Calculated properties

HSE03 run on cotunnite PbF₂, Bi incorporated on the Pb sublattice, substituted fraction x = 1/8 finished: computed maximum bandgap in the neighbourhood of the Fermi energy = 5.309 eV, computed ε(lowest unoccupied) − ε(highest occupied) = 0.000 eV; vs observed: undoped PbF2 (phase not stated): band gap 5.8 eV (300 K)
r2SCAN+rVV10 run on 2H-WSe₂ (P6₃/mmc), neutral vacancy on the Se sublattice, 24 atoms per supercell finished: computed maximum bandgap in the neighbourhood of the Fermi energy = 0.620 eV, computed ε(lowest unoccupied) − ε(highest occupied) = 0.620 eV; vs observed: WSe2 (P63/mmc): band gap 1.2 eV (n-type)
r2SCAN+D3(BJ) run on Cd₂MgS₃ (Pmn2₁) finished: computed maximum bandgap in the neighbourhood of the Fermi energy = 2.018 eV, computed ε(lowest unoccupied) − ε(highest occupied) = 2.018 eV
LDA run on ZnY₂S₄ (Fd-3m) finished: computed maximum bandgap in the neighbourhood of the Fermi energy = 0.470 eV, computed ε(lowest unoccupied) − ε(highest occupied) = 0.470 eV
r2SCAN run on GaAl₂ScO₆ (R3), neutral Sc-on-Ga antisite defect, 40 atoms per supercell finished: computed maximum bandgap in the neighbourhood of the Fermi energy = 5.414 eV, computed ε(lowest unoccupied) − ε(highest occupied) = 5.414 eV
HSE06@PBE run on CdI2-type MgCl₂, Au incorporated on the Mg sublattice, substituted fraction x = 1/9 finished: computed maximum bandgap in the neighbourhood of the Fermi energy = 2.806 eV, computed ε(lowest unoccupied) − ε(highest occupied) = 1.418 eV, total magnetization of the cell = 1 μ_B, maximum spin magnetic moment on a single atom = 0.440 μ_B; vs observed: undoped MgCl2 (R-3m): band gap 9.2 eV
optB86b-vdW run on Cs₂GeCl₆ (Fm-3m) finished: computed maximum bandgap in the neighbourhood of the Fermi energy = 2.868 eV, computed ε(lowest unoccupied) − ε(highest occupied) = 2.127 eV
PBE run on YSc2Ga2N5 (R-3m), neutral H interstitial, 30-atom cell finished: computed maximum bandgap in the neighbourhood of the Fermi energy = 1.024 eV, computed ε(lowest unoccupied) − ε(highest occupied) = 0.000 eV
HSE06 run on ZnMgSe₂ (P3m1), neutral H interstitial, 36 atoms per supercell (remark: doubtful) finished: computed maximum bandgap in the neighbourhood of the Fermi energy = 1.570 eV
PBEsol run on marcasite-type OsAs₂ finished: computed maximum bandgap in the neighbourhood of the Fermi energy = 0.660 eV, computed ε(lowest unoccupied) − ε(highest occupied) = 0.660 eV; vs observed: optical gap 0.9 eV (298 K, approximate, diffuse reflectance)
PBEsol run on cotunnite-type CaH₂, neutral F interstitial, 24 atoms per supercell (remark: doubtful) finished: computed maximum bandgap in the neighbourhood of the Fermi energy = 1.657 eV, computed ε(lowest unoccupied) − ε(highest occupied) = 0.000 eV
revTPSS run on MgNiO2 (R-3m) finished: computed maximum bandgap in the neighbourhood of the Fermi energy = 1.624 eV, computed ε(lowest unoccupied) − ε(highest occupied) = 1.624 eV
RPBE run on AlInSb₂ (P-4m2), -2.25% biaxial strain in the (001) plane finished: computed maximum bandgap in the neighbourhood of the Fermi energy = 0.334 eV, computed ε(lowest unoccupied) − ε(highest occupied) = 0.334 eV
r2SCANh run on Pb₃SnTe₄ (Pm-3m) finished: computed maximum bandgap in the neighbourhood of the Fermi energy = 0.448 eV, computed ε(lowest unoccupied) − ε(highest occupied) = 0.448 eV
LAK run on zinc-blende CuBr, S incorporated on the Br sublattice, substituted fraction x = 1/16 finished: computed maximum bandgap in the neighbourhood of the Fermi energy = 1.279 eV, computed ε(lowest unoccupied) − ε(highest occupied) = 0.000 eV; vs observed: undoped CuBr (cubic, F-43m): band gap 2.94 eV (300 K, direct)
PBEsol run on NbTaLi₂O₆ (R3), W incorporated on the Ta sublattice, substituted fraction x = 1/4 finished: computed maximum bandgap in the neighbourhood of the Fermi energy = 2.749 eV, computed ε(lowest unoccupied) − ε(highest occupied) = 0.000 eV
HSE06 run on ilmenite NiTiO3 (R-3) finished: computed maximum bandgap in the neighbourhood of the Fermi energy = 4.165 eV, computed ε(lowest unoccupied) − ε(highest occupied) = 4.165 eV, maximum spin magnetic moment on a single atom = 1.703 μ_B; vs observed: ordered moment 2.2 μB (trigonal, for Ni, 4.2 K)
HSE06@PBE run on Zn₃Ba₃P₂TeO₁₄ (P321) finished: computed maximum bandgap in the neighbourhood of the Fermi energy = 4.685 eV, computed ε(lowest unoccupied) − ε(highest occupied) = 4.685 eV
PBEsol run on GeSi₃ (R3m), neutral Ge self-interstitial, in-plane biaxial strain of +1%, (0001) orientation (pseudocubic {111}), 52-atom simulation cell finished: computed maximum bandgap in the neighbourhood of the Fermi energy = 0.412 eV, computed ε(lowest unoccupied) − ε(highest occupied) = 0.000 eV
GFN1-xTB (tight binding) run on SiC3 (R3m), neutral C-on-Si antisite, under -0.75% of biaxial strain in the (0001) plane ({111} on the underlying cubic axes), 28-atom cell finished: computed maximum bandgap in the neighbourhood of the Fermi energy = 2.293 eV, computed ε(lowest unoccupied) − ε(highest occupied) = 2.293 eV
HSE06+D3(BJ) run on SiC (R3m), Bi incorporated on the Si sublattice, doped at 1 in 16, biaxially strained by +2% in the (111) plane finished: computed maximum bandgap in the neighbourhood of the Fermi energy = 2.120 eV, computed ε(lowest unoccupied) − ε(highest occupied) = 0.000 eV; vs observed: undoped SiC (4H): band gap 3.2 eV (approximate value)
PW91 run on MnCsI₃ (P6₃/mmc) finished: computed maximum bandgap in the neighbourhood of the Fermi energy = 1.849 eV, computed ε(lowest unoccupied) − ε(highest occupied) = 1.849 eV
RPBE run on AlGa₃Zn₂O₈ (R-3m), neutral vacancy on the O sublattice (next to 3 Ga and 1 Zn), 28 atoms per supercell finished: computed maximum bandgap in the neighbourhood of the Fermi energy = 1.681 eV, computed ε(lowest unoccupied) − ε(highest occupied) = 1.681 eV
AM05 run on GaInS₃ (R3c), Pb incorporated on the Ga sublattice, substituted fraction x = 1/8 finished: computed maximum bandgap in the neighbourhood of the Fermi energy = 0.453 eV, computed ε(lowest unoccupied) − ε(highest occupied) = 0.000 eV; vs observed: undoped GaInS3 (P61): band gap 2.73 eV (imaging spectroscopic ellipsometry)
r2SCAN run on Al₂O₃ (R-3), neutral H interstitial, 40 atoms per supercell finished: computed maximum bandgap in the neighbourhood of the Fermi energy = 6.760 eV, computed ε(lowest unoccupied) − ε(highest occupied) = 0.000 eV; vs observed: undoped Al2O3 (phase not stated): band gap 8.8 eV (approximate)
r2SCAN+rVV10 run on WSSe (P-3m1) finished: computed maximum bandgap in the neighbourhood of the Fermi energy = 0.822 eV, computed ε(lowest unoccupied) − ε(highest occupied) = 0.822 eV; vs observed: WSSe (P3m1): optical gap 1.84 eV (film, 1 layer, photoluminescence band centre)
HSE06+D3(BJ) run on SnZnSi₂O₇ (C2), Ge incorporated on the Si sublattice, substituted fraction x = 1/6 finished: computed maximum bandgap in the neighbourhood of the Fermi energy = 4.831 eV, computed ε(lowest unoccupied) − ε(highest occupied) = 4.831 eV
HSE06 run on MgC₄H₄O₄ (C2), neutral H self-interstitial, 26 atoms per supercell finished: computed maximum bandgap in the neighbourhood of the Fermi energy = 3.849 eV, computed ε(lowest unoccupied) − ε(highest occupied) = 2.569 eV, total magnetization of the cell = 1 μ_B, maximum spin magnetic moment on a single atom = 0.379 μ_B
rev-vdW-DF2 run on ScGeBiTe₄ (R3m) finished: computed maximum bandgap in the neighbourhood of the Fermi energy = 0.660 eV, computed ε(lowest unoccupied) − ε(highest occupied) = 0.660 eV
WC run on SnTiPb₂O₆ (Amm2) finished: computed maximum bandgap in the neighbourhood of the Fermi energy = 2.124 eV, computed ε(lowest unoccupied) − ε(highest occupied) = 2.124 eV
TPSS run on half-Heusler CoTiSb (F-43m), Sn incorporated on the Sb sublattice, substituted fraction x = 1/8 finished: computed maximum bandgap in the neighbourhood of the Fermi energy = 0.973 eV, computed ε(lowest unoccupied) − ε(highest occupied) = 0.000 eV
PBE0 run on Mo₂W₂Se₇Te (Pm), neutral vacancy on the Mo sublattice (next to 5 Se and 1 Te), 24 atoms per supercell (remark: doubtful) finished: computed maximum bandgap in the neighbourhood of the Fermi energy = 0.711 eV